Calculated properties

formula & symmetry & case & functional & remark & result & experiment \\
\hline
W3C & Pnma & on the lattice of Cr3C & DFT-r2SCAN & - & bulk elastic modulus 1029 GPa & - \\
CaMgAg$_{2}$Au$_{3}$ & C2, no. 5 & - & DFT-PBEsol & doubtful & electronic density of states near the Fermi level (within about 0.2 eV) 0.351 states/eV per atom & - \\
C$_{6}$H$_{8}$O$_{4}$ & P1, no. 1 & +3.6% (010) biaxial strain, out-of-plane dimension fixed & rVV10 & doubtful & directional harmonic mean hole mass ⟨1/m$_{h}$*⟩⁻¹ 5.080 m0 & - \\
NbPdSi & Pnma, no. 62 & +2.4% (010) biaxial strain, out-of-plane dimension fixed & r2SCAN+SOC & - & calculated bandgap energy 0.0 eV & - \\
BaScTe$_{2}$F & P4/mmm, no. 123 & - & HSEsol & - & calculated lowest direct bandgap 0.869 eV & - \\
Pd$_{2}$AgCu$_{3}$ & Fddd, no. 70 & - & EAM (force field) & without LO-TO splitting & highest optical phonon frequency at Γ 223 cm⁻¹ & - \\
21H-carborundum & - & +1.5% (0001) biaxial strain & r2SCAN+D3(BJ) & - & average volume per atom 11 A^3/atom & unstrained SiC (R3m): volume = 10.36 Å³/atom (diffraction) \\
Mg6O5Se & C2/m & - & DFT-HSE06 & - & mass density 3.782 g/cm³; average nearest-neighbor distance 2.059 Å; a-axis lattice constant 5.481 Å; cell parameter along the b axis 9.545 Å; unit-cell edge length c 5.427 Å; β (conventional cell) 109.5 deg & - \\
6H-zinc(II) sulfide & - & -1% (10$\bar{1}$0) biaxial strain & vdW-DF & - & calculated lowest direct bandgap 2.066 eV & unstrained ZnS (6H, P63mc): band gap = 3.84 eV \\
Lu$_{6}$In$_{2}$O & Fm$\bar{3}$m, no. 225 & -1% (001) biaxial strain & PET-MAD-S 1.6 (machine-learned potential) & - & average volume per atom 23 A^3/atom & - \\
MgZnLa2Al2 & Immm & - & SOGGA & - & ΔH$_{f}$ -0.2 eV per atom & - \\
Cr3Si-type Nb$_{3}$Si & - & +1.2% (111) biaxial strain & DFT-PBEsol & - & average volume per atom 16 A^3/atom & unstrained Nb3Si (Pm-3m): volume = 18.79 Å³/atom (diffraction) \\